Calculated properties

compound	space group	system	functional	remark	result	experimental value
WSeTe	-	2D slab, +1.2% in-plane biaxial strain	DFT-PBEsol	-	energy relative to the unstrained cell 3.705 meV/atom; mean in-plane stress, positive in tension 1.482 N/m	-
MgSnS₂	P4/nmm, tetragonal	at a pressure of 2 GPa	DFT (LDA)	-	volume 21.6 Å³/atom	-
Mo₃ReS₈	Pmm2, orthorhombic	(010) plane strained biaxially by -1%	GFN1-xTB (tight binding)	doubtful: it relaxed to a cell whose proportions differ from the given one's by over 8%	density of states within about 0.4 eV of the Fermi level 0.228 states/eV per atom; energy relative to the unstrained cell 2.053 meV/atom; mean in-plane stress, positive in tension -1.828 GPa	-
Hf₂ZrCN₂	Pm, monoclinic	-	SCAN	-	density of states within about 0.4 eV of the Fermi level 0.259 states/eV per atom	-
BaHfS₃	P4mm, tetragonal	lattice fixed to that of SrHfS₃	DFT-PBEsol	-	mean distance to the nearest neighbour 2.640 Å; mean distance from the Ba site to its 4 nearest neighbours 3.414 Å	-
PtNiSi	F4̄3m, cubic	at a pressure of 5 GPa	revPBE	-	volume 14.6 Å³/atom	-
CeCoSi	P4/nmm	-	DFT-PBEsol	-	density 7.230 g/cm³; mean distance to the nearest neighbour 2.519 Å; lattice constant a 3.951 Å; lattice constant c 6.685 Å; mean distance from the Co site to its 4 nearest neighbours 2.308 Å	a = 4.057, c = 6.987 Å (tetragonal CeFeSi-type, 300 K, X-ray diffraction)
Nb₃AsP₂	Cm, monoclinic	-	DFT-PBEsol	-	shortest distance from As to its first shell of neighbours 2.581 Å; longest distance from As to its first shell of neighbours 2.615 Å	-